First-principles data

DFT (PBEsol) run on ordered In0.25Ga0.25Al0.5P (R3m), uniaxial [0001] strain of +1.5%, laterally clamped finished: mean nearest-neighbour distance = 2.397 Å, minimum first-shell distance around Al = 2.374 Å, maximum distance from Al to its first-shell neighbors = 2.399 Å
BLYP run on cubic perovskite O3PbSn (Pm-3m), at a pressure of 3 GPa finished: mean atomic volume = 14.2 Å³ per atom [experiment: O3PbSn (Fd-3m) at ambient pressure: volume = 15.39 Å³/atom (diffraction)]
DFT (PBE) run on GaIn2O6Sc (R-3), R-3 atomic arrangement with 100% mixed pairs finished: crystal density = 6.022 g cm⁻³, mean nearest-neighbour distance = 2.053 Å, lattice constant a = 5.392 Å, lattice constant c = 28.94 Å
MACE-MPA-0 (machine-learned potential) run on wurtzite AsGa, +2.4% uniaxial deformation along [0001] finished: strain-induced change in total energy = 5.110 meV atom⁻¹, uniaxial stress (+ tensile, − compressive) = 2.819 GPa
CHGNet 0.3.0 (machine-learned potential) run on ordered Ba0.5Sr0.5TiO3 (Pm), +2.4% equibiaxial strain in (001), other strain components zero finished: strain-induced change in total energy = 11.43 meV atom⁻¹, direction-averaged in-plane stress σ_ip (positive for tension) = 5.794 GPa
DFT (PBEsol) run on ordered Sc0.5Al0.5N (C2/m), uniaxial [001] strain of -3%, laterally clamped finished: low-frequency dielectric constant = 34.5
DFT (PBEsol) run on BaHf4O12PbSr2 (I4/mmm), +1% equibiaxial strain in (001), other strain components zero finished: calculated direct band gap = 3.691 eV
GFN1-xTB (tight binding) run on In3Ga2N4As (Imm2) finished: mean atomic volume = 16.9 Å³ per atom